Q: What does DD-RSH-CAM with spin-orbit coupling give for rhombohedral GaTlO2 (R32, rhombohedral)?
A: The calculated band gap is 3.58 eV.

Task: estimate the DFT-HSE06 result for 2H-VSe2.
Answer: calculated band gap 0.66 eV

Task: estimate the DFT-HSE06 result for orthorhombic Li2SiSe3 (Cmc21, orthorhombic).
Answer: calculated band gap 3.22 eV

Task: estimate the DFT-r2SCAN result for CaCu3Pt4O12 (Im-3).
Answer: calculated band gap 0.69 eV

Task: estimate the r2SCAN+rVV10 result for rhombohedral Hg2YTe4 (R-3m, rhombohedral).
Answer: calculated band gap 0.00 eV

Q: What does DFT-HSE06 give for Cs2AgVTe4 (Fddd)?
A: The calculated band gap is 1.45 eV.

Q: What does DFT-HSE06 give for ThHf2O6 (P-31m)?
A: The calculated band gap is 6.20 eV.

Task: estimate the r2SCAN+rVV10 result for cubic Ca3SiO (Pm-3m, cubic).
Answer: calculated band gap 0.15 eV
Experiment gives Ca3SiO (Pnma) a band gap of 0.87 eV (powder, diffuse reflectance).

Q: What does r2SCAN+rVV10 give for Ag3InF6 (R3)?
A: The calculated band gap is 1.11 eV.

Q: What does DFT-HSE06 give for AgAl5S8 (P4332)?
A: The calculated band gap is 2.21 eV.

Task: estimate the DFT-HSE06 result for RbGa3Te4 (Pbam).
Answer: calculated band gap 1.46 eV

Task: estimate the r2SCANh result for monoclinic Hf4Lu2BaS12 (C2/m, monoclinic).
Answer: calculated band gap 2.61 eV

Q: What does DFT-HSE06 give for Al4SiC4 (P63mc)?
A: The calculated band gap is 1.05 eV.
In experiments on it, the band gap is 2.4 eV (hexagonal, single crystal, UV-Vis-NIR transmittance).

Task: estimate the DFT-r2SCAN result for monoclinic RhSiAsP (P21, monoclinic).
Answer: calculated band gap 0.20 eV

Task: estimate the DFT-r2SCAN result for rhombohedral Zn3Cd10Mg14Se26 (R3m, rhombohedral).
Answer: calculated band gap 1.87 eV

Q: What does DFT-HSE06 give for orthorhombic SnHfSe4 (Pmc21, orthorhombic)?
A: The calculated band gap is 0.21 eV.